DFT results

r2SCAN meta-GGA gives SnPbBiSbO₄Cl₂ in Cm (2:2 superlattice) a volume of 19.0 Å³/atom. r2SCAN meta-GGA predicts that RuBC in P2₁/m (2:2 superlattice) has a volume of 8.9 Å³/atom. PBEsol+D3 predicts that the silver aluminum gallium oxide Ag₂AlGaO₄ in P-6m2 (2:2 superlattice) has a volume of 11.4 Å³/atom. DFT (PBEsol) gives PbS₂ (lead disulfide) in I4/mcm a volume of 22.9 Å³/atom. DFT (PBEsol) gives Ti2TaMoGeSi in P4mm (1 + 1 superlattice) a volume of 15.1 Å³/atom. r2SCAN meta-GGA predicts that In2Ga2P2AsSb in C2 (3 + 3 superlattice) has a volume of 25.6 Å³/atom. DFT (PBEsol) predicts that tetragonal TiIr has a volume of 14.6 Å³/atom. In the lab, it shows a volume of 15.21 Å³/atom (diffraction). r2SCAN meta-GGA predicts that ordered IrSn₀.₅Ge₀.₅ in Pbcm (2:2 superlattice) has a volume of 17.6 Å³/atom.